With r2SCAN+rVV10, we obtain for bulk CsCl-type RhAl (stress-free) (remark: not checked against measurements) a lattice constant a of 2.975 Å.
Calculations on La-doped wurtzite Ga₀.₇₅Sc₀.₂₅N with La on 2.08% of cation sites (stress-free, one quasi-random Ga35Sc12LaN48 cell) with DFT-LDA (remark: not checked against measurements) yield a cell length a of 3.254 Å and a c lattice parameter of 5.167 Å.
With DFT (PBEsol), we obtain for zinc blende Al0.75Sc0.25N with Gd on 12.5% of the cation sites (stress-free, one quasi-random Al30Sc12Gd6N48 cell) (remark: not checked against measurements) a cell length a of 4.602 Å.
Calculations on rutile TiO2 with 1 Mg for Ti and 1 O vacancy in 8 formula units (lowest arrangement found, (110) film clamped to the lattice of RuO2, space group P1, the ideal rutile cell's axes a ≤ b) with DFT-LDA (remark: not checked against measurements; for one orientation of the dopants) yield an a-axis length of 4.469 Å, a b-axis length of 4.473 Å, a unit cell parameter c of 3.078 Å, a formula unit volume Vfu of 30.73 Å3 and a maximum lattice angle deviation from 90° of 2.5 deg.
Calculations on polar o-ZrO₂ with 12.5% of the cations replaced by Fe and 3.12% of the O sites left vacant as compensation (stress-free, one quasi-random Zr28Fe4O62 cell) with r2SCAN+rVV10 (remark: not checked against measurements) yield a cell length a of 5.260 Å, a b-axis lattice constant of 5.045 Å and a c lattice parameter of 5.080 Å.
With r2SCAN+rVV10, we obtain for wurtzite GaN with B on 16.7% of the cation sites ((0001) film at +1% biaxial strain, one quasi-random Ga40B8N48 cell) (remark: not checked against measurements) a cell length a of 3.101 Å and a c lattice parameter of 4.996 Å.
Measurements on ScAu (Pm-3m) find a = 3.37 Å (CsCl type, 298 K). Calculations on B2 ScAu with RPBE (remark: the lattice has imaginary phonons at 295 K in one or more functionals) yield a cell length a of 3.439 Å.
With r2SCAN+rVV10, we obtain for Gd,Si-codoped polar orthorhombic (Pca2_1) Hf₀.₅Zr₀.₅O₂ with Gd on 6.25% and Si on 3.12% of the cation sites and compensating vacancies on 1.56% of the O sites (stress-free, one quasi-random Zr15Hf14Gd2SiO63 cell) (remark: not checked against measurements) a cell length a of 5.261 Å, a b-axis lattice constant of 5.062 Å and a c lattice parameter of 5.090 Å.
With r2SCAN+rVV10, we obtain for wurtzite AlN co-doped with Ca on 8.33% of cation sites and O on 8.33% of anion sites (stress-free, one quasi-random Al44Ca4N44O4 cell) (remark: not checked against measurements) a cell length a of 3.157 Å and a c lattice parameter of 5.000 Å.
Calculations on B3-type GaN with cation-site occupancies of 8.33% Mg and 4.17% Nb (stress-free, one quasi-random Ga42Mg4Nb2N48 cell) with DFT-LDA (remark: not checked against measurements) yield a cell length a of 4.489 Å.
With DFT-LDA, we obtain for polar o-ZrO₂ with 6.25% of the cations replaced by Tb and 1.56% of the O sites left vacant as compensation (stress-free, one quasi-random Zr30Tb2O63 cell) (remark: not checked against measurements) a cell length a of 5.215 Å, a b-axis lattice constant of 5.041 Å and a c lattice parameter of 5.070 Å.
With HSE06 hybrid DFT, we obtain for Lu-doped wurtzite AlN with Lu on 33.3% of cation sites (stress-free, one quasi-random Al32Lu16N48 cell) (remark: not checked against measurements) a cell length a of 3.321 Å and a c lattice parameter of 5.118 Å.
Calculations on polar o-ZrO₂ with 6.25% of the cations replaced by In and 1.56% of the O sites left vacant as compensation ((111) film at -2% biaxial strain, one quasi-random Zr30In2O63 cell) with r2SCAN+rVV10 (remark: not checked against measurements) yield a cell length a of 5.230 Å, a b-axis lattice constant of 5.035 Å and a c lattice parameter of 5.069 Å.
With r2SCAN+rVV10, we obtain for Ga-doped wurtzite Al₀.₆₇Sc₀.₃₃N with Ga on 8.33% of cation sites ((0001) film at +3% biaxial strain, one quasi-random Al28Sc16Ga4N48 cell) (remark: not checked against measurements) a cell length a of 3.364 Å and a c lattice parameter of 4.804 Å.
Calculations on layered hexagonal (held flat) AlN with Er on 4.17% of the cation sites (stress-free, one quasi-random Al46Er2N48 cell) with DFT (PBEsol) (remark: not checked against measurements) yield a cell length a of 3.329 Å and a c lattice parameter of 4.189 Å.
With DFT (PBEsol), we obtain for polar orthorhombic (Pca21) HfO2 ((111) film at +1% biaxial strain) (remark: not checked against measurements) a cell length a of 5.253 Å, a b-axis lattice constant of 5.038 Å and a c lattice parameter of 5.057 Å.
With DFT (PBEsol), we obtain for Al₀.₇₅Sc₀.₂₅N:B (8.33 cat%), layered hexagonal structure with the layers fixed flat (clamped to the wurtzite phase's (0001) plane at +2% biaxial strain, one quasi-random Al32Sc12B4N48 cell) (remark: not checked against measurements) a cell length a of 3.275 Å and a c lattice parameter of 4.429 Å.
With r2SCAN meta-GGA, we obtain for B3-type AlN with cation-site occupancies of 4.17% Zn and 4.17% Hf (stress-free, one quasi-random Al44Zn2Hf2N48 cell) (remark: not checked against measurements) a cell length a of 4.404 Å.
With DFT (PBEsol), we obtain for Lu-doped wurtzite AlN with Lu on 16.7% of cation sites ((0001) film at +3% biaxial strain, one quasi-random Al40Lu8N48 cell) (remark: not checked against measurements) a cell length a of 3.311 Å and a c lattice parameter of 4.901 Å.
Calculations on GaN:Y (16.7 cat%), layered hexagonal structure with the layers fixed flat (stress-free, one quasi-random Ga40Y8N48 cell) with r2SCAN meta-GGA (remark: not checked against measurements) yield a cell length a of 3.420 Å and a c lattice parameter of 4.788 Å.
With r2SCAN meta-GGA, we obtain for polar orthorhombic (Pca21) Hf0.5Zr0.5O2 with Y on 6.25% of the cation sites and compensating vacancies on 1.56% of the O sites ((111) film at +2% biaxial strain, one quasi-random Hf15Zr15Y2O63 cell) (remark: not checked against measurements) a cell length a of 5.319 Å, a b-axis lattice constant of 5.111 Å and a c lattice parameter of 5.139 Å.
When Sr3In11 (Immm) is measured, a = 4.926, b = 11.212, c = 14.247 Å (170 K, diffraction, on the paper's own axes). With r2SCAN meta-GGA, we obtain for Sr3In11 [Immm] (axes a < b < c) a cell length a of 4.910 Å, a cell length b of 11.294 Å and a unit-cell parameter c of 14.395 Å.
Calculations on polar orthorhombic (Pca21) ZrO2 ((101) film at 0% biaxial strain) with r2SCAN meta-GGA (remark: not checked against measurements) yield a cell length a of 5.286 Å, a b-axis lattice constant of 5.072 Å and a c lattice parameter of 5.097 Å.
Calculations on B3-type GaN with cation-site occupancies of 4.17% Zn and 4.17% Si (stress-free, one quasi-random Ga44Zn2Si2N48 cell) with DFT (PBEsol) (remark: not checked against measurements) yield a cell length a of 4.487 Å.